Pd (#225) was studied in r²SCAN, where its atomic volume equals 15 Å³/atom. In the lab, Pd (Fm-3m) shows a volume of 14.75 Å³/atom (diffraction).
NaAlSi (#129) (at a pressure of 6 GPa) was studied in PET-OMAD-S (machine-learned potential), where its atomic volume equals 18 Å³/atom. In experiments on NaAlSi (P4/nmm) at ambient pressure, the volume is 21.03 Å³/atom (diffraction).